Computed values

With r²SCAN+U, we obtain for triclinic Bi2Cu5B4O14 (P-1) a theoretical band-gap energy of 2.17 eV.
With PBEsol+DMFT at 600 K with a fixed double counting, paramagnetic, we obtain for A15 V3Pd (Pm-3n) an Eg (DMFT, paramagnetic) of 0.0 eV, a ratio of the DMFT effective mass to the band mass of 1.40, a DMFT electronic specific heat coefficient per formula unit of 26.8 mJ/(mol K²), a largest DMFT instantaneous local moment m_inst along the spin quantisation axis of 1.96 μB and a maximum persistent local moment μ_loc (one Cartesian component, paramagnetic DMFT) of 0.40 μB. Measurements on it find a band gap of 0 eV (A15, a metal, no gap).
Calculations on In2SbP (I-42d) with the RPA on the bulk modulus (on r²SCAN's orbitals) yield a random phase approximation (RPA) bulk modulus B of 57 GPa.
Calculations on tetragonal ordered MgTe0.2Se0.8 (I-4m2) with HSEsol yield a total magnetic moment per atom of 0.00 μB/atom.
Calculations on Bi2Ge2Se5 (P-3m1) with vdW-DF-cx yield a formation energy from the elements of -0.32 eV/atom.
Calculations on orthorhombic Na2ZnSi2O6 (Fdd2) with DFT (r2SCAN) yield a volume per atom of 12.8 Å^3/atom. Experimentally, Na2ZnSi2O6 (Fdd2) has a volume of 12.87 Å³/atom (diffraction).
Calculations on tetragonal Li2SrSiS4 (I-42m) with DFT (r2SCAN) yield an incompressibility of 47 GPa.
Calculations on SrAu2In2 (Pnma) with DFT (r2SCAN) yield a formation energy from the elements of -0.64 eV/atom.
Calculations on rhombohedral ZnInAsS (R3m) with GW (G0W0@HSE06) yield a theoretical band-gap energy of 1.35 eV.
With DFT (r2SCAN), we obtain for C16 Zr2Ni (I4/mcm) a mass density of 7.29 g/cc, an energy relative to competing phases of -1 meV/atom, a cohesive energy Ec of 5.65 eV/atom and a D(EF) of 0.95 per eV per atom. In the lab, it shows a density of 7.234 g/cm³ (single crystal, 293 K).
With G0W0@r²SCAN, we obtain for Ba3Sr2Cl10 (R-3m) a theoretical smallest vertical QP gap minus fundamental QP gap (G₀W₀ without e–h interaction) of 0.27 eV.
With r²SCAN+U, we obtain for CdFe(SO4)2 (C2/m) a maximum local moment m_max of 3.46 μB, a saturation magnetisation μ_0M_s of 0.00 T and a magnetic energy difference ΔE = E_other − EFM (lowest-energy other order) of -1 meV per magnetic atom.